Simulation summary

NiMgSi (I4/mmm, no. 139), Ge substitutional on Si (Ge_Si), 1/10 substitution by DFT (r2SCAN) -> lattice constant a 3.901 angstrom, c-axis lattice parameter 11.83 angstrom, doped-site bond distance d_avg, averaged over the 10 nearest neighbours 2.638 angstrom, volume change per atom 0.408 %
CsBr3 (R-3m) by DFT (r2SCAN) -> lattice constant a 6.513 angstrom, c-axis lattice parameter 12.47 angstrom
InSiTe3 (P-31m), Ir substituting for Si, 1 in 6 by r²SCAN+D3(BJ) -> lattice constant a 7.053 angstrom, c-axis lattice parameter 7.223 angstrom, doped-site bond distance d_avg, averaged over the 4 nearest neighbours 2.453 angstrom, volume change per atom -0.522 %
In2ScNaCl6 (R3, no. 146) by DFT (r2SCAN) -> lattice constant a 7.336 angstrom, c-axis lattice parameter 17.63 angstrom
Ta2Ge (Pnma, no. 62), Si substitutional on Ge (Si_Ge), 1/8 substitution by DFT (r2SCAN) -> lattice constant a 6.793 angstrom, lattice constant b 3.520 angstrom, c-axis lattice parameter 8.424 angstrom, doped-site bond distance d_avg, averaged over the 9 nearest neighbours 2.671 angstrom, volume change per atom -0.460 %
Pd2La2Mg (P4/mbm, no. 127) by DFT (r2SCAN) -> lattice constant a 7.896 angstrom, c-axis lattice parameter 4.022 angstrom [experimental value: a = 7.821, c = 4.075 Å (Mo2FeB2 type)]
TbC3O6H3 (R3m, no. 160) by DFT-PBEsol -> lattice constant a 10.39 angstrom, c-axis lattice parameter 3.945 angstrom [experimental value: a = 10.436, c = 3.969 Å (powder X-ray diffraction)]
hexagonal YH3O3, Sr substitutional on Y (Sr_Y), 1/4 substitution by DFT (r2SCAN) -> lattice constant a 6.349 angstrom, c-axis lattice parameter 3.588 angstrom, doped-site bond distance d_avg, averaged over the 15 nearest neighbours 2.690 angstrom, volume change per atom 4.293 %
monoclinic NbLaO4, Lu substitutional on Nb (Lu_Nb), 1/4 substitution by hybrid DFT (HSE06) -> lattice constant a 7.421 angstrom, lattice constant b 11.57 angstrom, c-axis lattice parameter 5.276 angstrom, doped-site bond distance d_avg, averaged over the 4 nearest neighbours 2.160 angstrom, volume change per atom 1.915 %
Ti2CAs (R-3m), Mn substituting for Ti, 1 in 14 by DFT (r2SCAN) -> lattice constant a 3.219 angstrom, c-axis lattice parameter 17.65 angstrom, doped-site bond distance d_avg, averaged over the 3 nearest neighbours 2.056 angstrom, volume change per atom -1.452 %
SnSr2O4 (P4_2/ncm, no. 138), Ir substitutional on Sr (Ir_Sr), 1/8 substitution by DFT-PBEsol -> lattice constant a 5.792 angstrom, c-axis lattice parameter 12.45 angstrom, doped-site bond distance d_avg, averaged over the 7 nearest neighbours 2.661 angstrom, volume change per atom 0.832 %
Ti2MoGe2Si4 (C222) by DFT (r2SCAN) -> lattice constant a 4.754 angstrom, lattice constant b 8.268 angstrom, c-axis lattice parameter 6.546 angstrom, density ρ 5.800 g/cm³, average nearest-neighbor distance ⟨d_NN⟩ 2.546 angstrom, shortest interatomic distance d_min 2.502 angstrom
Ti4Mo2Ge5 (C2/c), Al substituting for Ge (next to 2 Ge, 4 Mo and 5 Ti), 1 in 20 by DFT (r2SCAN) -> lattice constant a 9.455 angstrom, lattice constant b 16.83 angstrom, c-axis lattice parameter 5.188 angstrom, doped-site bond distance d_avg, averaged over the 11 nearest neighbours 2.781 angstrom, volume change per atom 0.201 %
Ba3SSe2 (C2/c, no. 15), As substitutional on S (As_S), 1/6 substitution by hybrid DFT (HSE06) -> lattice constant a 8.025 angstrom, lattice constant b 13.99 angstrom, c-axis lattice parameter 8.079 angstrom, doped-site bond distance d_avg, averaged over the 6 nearest neighbours 3.334 angstrom, volume change per atom 0.908 %
MoTiV2S8 (Pmm2, no. 25) by r²SCAN+D3(BJ) -> lattice constant a 3.202 angstrom, lattice constant b 11.95 angstrom, c-axis lattice parameter 5.583 angstrom
RhInNa2O4 (P2/m, no. 10), Mg substitutional on Na (Mg_Na) (site 1 of 2), 1/8 substitution by DFT (r2SCAN) -> lattice constant a 5.511 angstrom, lattice constant b 3.167 angstrom, c-axis lattice parameter 5.607 angstrom, doped-site bond distance d_avg, averaged over the 6 nearest neighbours 2.219 angstrom, volume change per atom -0.652 %
VRuFePt (Pmmm) by DFT (r2SCAN) (remark: doubtful) -> lattice constant a 3.595 angstrom, lattice constant b 3.824 angstrom, c-axis lattice parameter 3.975 angstrom
Zn3Au4Ti (Cmmm, no. 65) by DFT (r2SCAN) -> lattice constant a 6.739 angstrom, lattice constant b 13.14 angstrom, c-axis lattice parameter 2.892 angstrom, density ρ 13.38 g/cm³, average nearest-neighbor distance ⟨d_NN⟩ 2.731 angstrom, mean nearest-neighbour (NN) distance of titanium for a coordination number of 12 2.890 angstrom
ZnBe3S3Se (R3m, no. 160) by DFT (r2SCAN) -> lattice constant a 3.583 angstrom, c-axis lattice parameter 35.47 angstrom
PtRh2Fe (P4/mmm, no. 123) by DFT (r2SCAN) -> lattice constant a 3.827 angstrom, c-axis lattice parameter 3.785 angstrom
Ca3Cu2Ga9 (Immm) by DFT (r2SCAN) -> lattice constant a 4.261 angstrom, lattice constant b 9.538 angstrom, c-axis lattice parameter 12.49 angstrom
Cu2YCa2 (P4/mbm, no. 127), Mn substitutional on Cu (Mn_Cu), 1/12 substitution by DFT (r2SCAN) -> lattice constant a 7.449 angstrom, c-axis lattice parameter 4.581 angstrom, mean dopant–nearest-neighbour distance 2.457 angstrom, volume change per atom 1.488 %
Mo3VSe3Te5 (P3m1), Cr substituting for Mo (site 2 of 3), 1 in 9 by rVV10 -> lattice constant a 3.515 angstrom, c-axis lattice parameter 27.38 angstrom, doped-site bond distance d_avg, averaged over the 6 nearest neighbours 2.607 angstrom, volume change per atom -0.330 %
Ag3Pt3Te8 (R-3m, no. 166) by DFT (r2SCAN) -> lattice constant a 8.178 angstrom, c-axis lattice parameter 20.02 angstrom